First-principles data

Mg₂S₃SeZn₂ (P3m1) by MACE-MPA-0 (machine-learned potential) -> Hill-averaged shear modulus G_H 24.01 GPa, Young's modulus (Voigt–Reuss–Hill average) 63.41 GPa, C11 93.81 GPa, C12 45.84 GPa, C13 37.03 GPa, C33 102.7 GPa
CoFeNi (Imm2) by DFT-PBE -> total magnetic moment per atom 1.59 μ_B/atom [experimental value: Fe0.3333Co0.3333Ni0.3333 (alloy, Fm-3m): saturation moment per atom 1.7 μB (5 K, SQUID magnetometry)]